Simulation summary

TmNi2B2C (space group No. 139)
functional: MS2
remark: 4f moments left out
net magnetic moment μ: 0.00 μB per atom

perovskite YTiO3 (space group Pnma)
functional: rev-vdW-DF2
net magnetic moment μ: 0.20 μB per atom
measured: saturation moment per atom 0.168 μB (orthorhombic GdFeO3-type perovskite, single crystal, 5 K, SQUID magnetometry)

Co3O4 (space group Fd-3m)
functional: r²SCAN+D4
remark: in its own antiferromagnetic order
net magnetic moment μ: 0.00 μB per atom

HfMo2 (space group Fd-3m)
functional: rev-vdW-DF2
net magnetic moment μ: 0.00 μB per atom